According to PBEsol, MgSnN2 [R3m, rhombohedral] has a bulk modulus B of 122 GPa.

According to AM05, Mn3Pt [Pm-3m] (+3% biaxial strain in the (110) plane) has an atomic volume of 12.0 Å3/atom.

According to PBEsol, Hf3TaNb2Au2 [I4mm, tetragonal] has a D(E) averaged from about 0.4 eV below to about 0.4 eV above EF of 0.915 states/eV per atom, an isotropic shear modulus μ (Hill approximation) of 49.75 GPa, an aggregate Young's modulus Y (VRH) of 135.3 GPa, a highest Γ-point phonon frequency of the simulation cell of 199.2 cm-1, an alloy formation enthalpy from the P4/mmm parent compounds Ta2NbAu and Hf2NbAu of -1.479 meV atom⁻¹ and a Poisson's ratio (Hill) of 0.360.

At the HSE06 level, HfCu6Ga [P4/mmm, tetragonal] shows a D(E) averaged from about 0.2 eV below to about 0.2 eV above EF of 0.371 states/eV per atom.

According to SevenNet-l3i5 (machine-learned potential), OsBi2 [Pnnm, orthorhombic] has a bulk modulus B of 101 GPa.

At the r2SCAN level, Cu3BiTe4 [C2/m, monoclinic] shows a crystallographic density Dx of 7.552 g cm⁻³, a mean nearest-neighbour (NN) spacing of 2.698 Å, a lattice parameter a of 11.16 Å, a lattice parameter b of 8.248 Å, a unit cell dimension c of 4.356 Å and a conventional unit-cell parameter β of 93.64 deg.

At the r2SCAN level, In2ScAl2N5 [R3m, rhombohedral] (cell parameters taken from In2GaAl2N5) (remark: without LO-TO splitting) shows a top zone-centre optical mode of 861 cm-1.

According to PBEsol, KNaSbH [P3m1, trigonal] has an elastic modulus C13 of 2.47 GPa, an elastic modulus C33 of 28.53 GPa, an elastic modulus C44 of 2.85 GPa, a Poisson's ratio (Hill) of 0.297, a polycrystalline longitudinal sound velocity of 2.991 km/s and a polycrystalline transverse sound velocity of 1.607 km/s.

According to AK13, SrCd2As2O8 [R-3, rhombohedral] has an ε∞ (isotropic average) of 3.374, an orientationally averaged refractive index in the long-wavelength limit of 1.837 and a birefringence (ne − no) of -0.001.

According to PBEsol+D3(BJ), K2CuGaF6 [C2/m, monoclinic] has an E_form of -2.36 eV per atom.

At the MACE-MPA-0+D3(BJ) (machine-learned potential) level, SnGe [P3m1, trigonal] ((11-20) in-plane biaxial strain of +1.5%) shows an atomic volume of 28.4 Å3/atom.

According to r2SCAN, Hg2Cd3S4Se [R3m, rhombohedral] (cell parameters taken from Hg2Zn3S4Se) has a lowest optical phonon frequency at Γ (imaginary shown as negative) of -26.32 cm-1.

At the r2SCAN level, Pb3CdSe2Te2 [R3m, rhombohedral] shows a calculated minimum direct band gap of 1.417 eV.

According to PBEsol, Zr2As [P4/nmm, tetragonal] (remark: without LO-TO splitting) has a top zone-centre optical mode of 297 cm-1.

At the WC level, Zn3S2Se [P63mc] shows a calculated minimum direct band gap of 1.750 eV.

Experimentally, LiNi2P2 (I4/mmm) has a volume of 13.04 Å³/atom (diffraction). At the PBEsol level, LiNi2P2 [I4/mmm, tetragonal] shows an atomic volume of 12.6 Å3/atom.

At the optPBE-vdW level, Ti6Cd2Cu [Fmmm] shows a D(E) averaged from about 0.4 eV below to about 0.4 eV above EF of 0.909 states/eV per atom.

At the LDA level, WSTe [R3m] (at 3 GPa) shows an atomic volume of 19.5 Å3/atom.

According to GFN1-xTB (tight binding), Ga5As4Sb [R3m, rhombohedral] has an atomic volume of 25.1 Å3/atom.

At the optB88-vdW level, Y2RhPd [Fm-3m, cubic] shows a D(E) averaged from about 0.2 eV below to about 0.2 eV above EF of 0.532 states/eV per atom and an avg. Fermi velocity vF of 6.371 10⁵ m/s.

According to PBEsol, CeSn3O8 [Pm-3m, cubic] has a me* of 0.17 m0.

According to HSE06, TiMoS3Te [P3m1, trigonal] has a D(E) averaged from about 0.2 eV below to about 0.2 eV above EF of 0.245 states/eV per atom and a largest atomic spin magnetic moment of 0.057 μB.

In experiments on unstrained Mg2PN3 (Cmc21), the volume is 10.87 Å³/atom (diffraction). According to r2SCAN+D3(BJ), Mg2PN3 [Cmc21, orthorhombic] (-0.5% [001] uniaxial strain) has an atomic volume of 10.6 Å3/atom.

In the lab, LaNi2P2 (I4/mmm) at ambient pressure shows a volume of 15.47 Å³/atom (diffraction). According to HSE06, LaNi2P2 [I4/mmm, tetragonal] (P = 2.5 GPa) has an atomic volume of 14.9 Å3/atom.

At the mBEEF level, GaAl5Sb3As3 [P3m1] shows a calculated minimum direct band gap of 0.320 eV.

At the LDA level, Sc6N3SO2 [C2/m, monoclinic] (remark: doubtful: it includes the strain energy of another functional's geometry) shows an alloy formation enthalpy from the R-3m parent compounds Sc2NO and Sc2NS of 82.85 meV atom⁻¹.

At the PBEsol level, InGa2Sn [P4/mmm, tetragonal] (remark: doubtful) shows an avg. Fermi velocity vF of 11.05 10⁵ m/s.

According to r2SCAN, Ag2PbCdCl6 [R3] has a static relative permittivity of 12.3.

According to r2SCAN+D3(BJ)+SOC, Zr2Ti3VO2 [Imm2, orthorhombic] (-3.6% [010] uniaxial strain) has a D(E) averaged from about 0.2 eV below to about 0.2 eV above EF of 0.567 states/eV per atom, a strain-induced change in total energy of 14.87 meV atom⁻¹ and a σ (uniaxial, tension positive) of -9.377 GPa.

According to PBEsol, 4H-Ag has a D(E) averaged from about 0.2 eV below to about 0.2 eV above EF of 0.273 states/eV per atom and an avg. Fermi velocity vF of 13.52 10⁵ m/s.

According to HSE03+SOC, rock-salt TaC ((110) in-plane biaxial strain of +1.6%) has a calculated band-gap energy of 0.00 eV.

At the PET-OMAD-S (machine-learned potential) level, Cu3Si2 [R-3m] (+2.25% shear strain between [0001] and [1-100]) shows a lowest optical phonon frequency at Γ (imaginary shown as negative) of 84.55 cm-1.